Task: estimate the optB86b-vdW result for HgSnGePAs (Pm).
Answer: atomic volume 25 Å³ per atom

Q: What does PET-MAD-S 1.6 (machine-learned potential) give for Nb6Cr (No. 12)?
A: The atomic volume is 17 Å³ per atom.

Q: What does r2SCAN meta-GGA give for Ni2Cu7 (No. 162)?
A: The atomic volume is 11 Å³ per atom.

Q: What does MACE-MPA-0 (machine-learned potential) give for PbGeTe6 (No. 123) (biaxially strained by +0.8% in the (110) plane)?
A: The atomic volume is 32 Å³ per atom.

Task: estimate the vdW-DF-C09 result for TiNi6Al (No. 25).
Answer: atomic volume 11 Å³ per atom

Task: estimate the DFT (PBEsol) result for AmBi (No. 166).
Answer: atomic volume 32 Å³ per atom

Q: What does PET-MAD-S 1.6 (machine-learned potential) give for IrPd2Ge4 (No. 2) (uniaxial strain ε = +2% along [001])?
A: The atomic volume is 17 Å³ per atom.

Q: What does WC give for MgTi3N (No. 221)?
A: The atomic volume is 14 Å³ per atom.

Task: estimate the DFT (PBEsol) result for Ba2TlPCl2 (No. 187).
Answer: atomic volume 33 Å³ per atom

Q: What does PET-OMat-S (machine-learned potential) give for Ti4PtCu3 (No. 25)?
A: The atomic volume is 15 Å³ per atom.

Q: What does MACE-MPA-0 (machine-learned potential) give for CaSnNb2O8 (No. 119)?
A: The atomic volume is 14 Å³ per atom.

Q: What does SOGGA give for La2Zn5Al3 (P-4m2)?
A: The atomic volume is 19 Å³ per atom.

Task: estimate the rVV10 result for CS2 (No. 136) (pressure: 4.5 GPa).
Answer: atomic volume 20 Å³ per atom

Q: What does r2SCAN meta-GGA give for Ca4BiTe2Br (No. 139)?
A: The atomic volume is 32 Å³ per atom.

Task: estimate the PET-OMat-S (machine-learned potential) result for BaCaPb4 (No. 62) (biaxially strained by +1.5% in the (010) plane).
Answer: atomic volume 35 Å³ per atom

Q: What does rVV10 give for C5FeO5 (C2/c) (at 2 GPa)?
A: The atomic volume is 14 Å³ per atom.
In experiments on C5FeO5 (C2/c) at ambient pressure, the volume is 16.01 Å³/atom (diffraction).

Q: What does rVV10 give for PtNi3Se6 (No. 146)?
A: The atomic volume is 19 Å³ per atom.

Q: What does PET-OMat-S (machine-learned potential) give for ReMoSe4 (No. 65) (remark: doubtful: it relaxed to a cell whose proportions differ from the given one's by over 8%)?
A: The atomic volume is 22 Å³ per atom.

Q: What does r2SCAN meta-GGA give for Ti2FePdSb2 (I-42d) (at 10 GPa)?
A: The atomic volume is 17 Å³ per atom.

Task: estimate the PET-MAD-S 1.6 (machine-learned potential) result for Hg2Mg3SSe4 (No. 160).
Answer: atomic volume 27 Å³ per atom

Q: What does PET-OMat-S (machine-learned potential) give for NbP (No. 62)?
A: The atomic volume is 15 Å³ per atom.

Task: estimate the DFT (PBEsol) result for BaSrTi2O6 (P4/mmm) (+1.6% biaxial strain in the (001) plane).
Answer: atomic volume 12 Å³ per atom

Q: What does r2SCAN meta-GGA give for In3Ga3P5As (No. 156) (uniaxial strain ε = +2% along [1-100])?
A: The atomic volume is 24 Å³ per atom.

Task: estimate the GFN1-xTB (tight binding) result for PtAg6 (No. 139).
Answer: atomic volume 19 Å³ per atom